compound, space group, method, volume per atom [Å3/atom], observed
Ag6TeSe5, P3m1, PBE, 26.9, -
diamond cubic Si, Fd-3m, r²SCAN, 20.1, volume = 20.02 Å³/atom (diffraction)